inverse spinel CuGa2O4 in Imma was studied in r²SCAN+U+rVV10, where its incompressibility equals 207 GPa.

As measured, Cd0.25Zn0.75S (alloy, P63mc) has a band gap of 3.2 eV (film, optical absorption). Within hybrid DFT (HSE06), CdZn3S4 in P-43m is found to have a computed energy gap of 2.99 eV.

RuAlSi2P5 in P1 was studied in DFT (r2SCAN), where its formation energy equals -0.42 eV atom⁻¹.

GaAl$_3$N$_4$ in #31 was studied in DFT (r2SCAN), where its incompressibility equals 207 GPa.

Within r²SCAN+D4, TiTe$_3$(1 0 0) in #11 is found to have a surface energy σ of 0.21 J/m2.

Ta$_3$NbAs$_4$ in #25 was studied in DFT (r2SCAN), where its magnetic moment equals 0.00 Bohr magnetons per atom.

Within DFT (r2SCAN), MgCdZn$_2$Te$_4$(1 0 3) in #121 is found to have a surface energy σ of 0.43 J/m2.

In$_3$Ga$_3$As$_2$Se$_6$ in #6 was studied in a search for surface states (r²SCAN+rVV10), where its computed energy range of the band gap covered by surface states equals 0.69 eV, its computed intrusion of filled surface bands into the bulk gap equals 0.69 eV and its computed energy depth to which empty surface states extend into the bandgap equals 0.00 eV.

NaLiCa$_2$Lu$_2$Si$_2$O$_8$F$_4$ in #142 was studied in hybrid DFT (HSE06), where its ω of the strongest Raman line (ω > 50 cm⁻¹, HSE06) equals 867 cm-1, its Raman scattering efficiency of the strongest peak above 50 cm⁻¹ (HSE06) equals 10.2 10⁻⁹ per cm and steradian, its total Raman scattering efficiency above 50 cm⁻¹ (HSE06, LO modes excluded) equals 56.5 10⁻⁹ per cm and steradian, its strongest-peak-to-total Raman area ratio A$_{peak}$/A$_{total}$ (HSE06) equals 18 % and its ω$_{max}$(Γ) in HSE06 without LO-TO splitting equals 994 cm-1.

The (001) surface of Ta2ReAu in P4/nmm was studied in DFT (r2SCAN), where its electron work function equals 5.02 eV.

Na$_2$BeSiSe$_4$ in #7 was studied in DFT (r2SCAN), where its mean atomic volume equals 23.4 Å3/atom.

Within hybrid DFT (HSE06), MgGa$_2$SnN$_4$ in #121 is found to have a computed minimum vertical gap between the valence and conduction bands of 2.40 eV and a computed energy gap including spin-orbit interaction of 2.39 eV.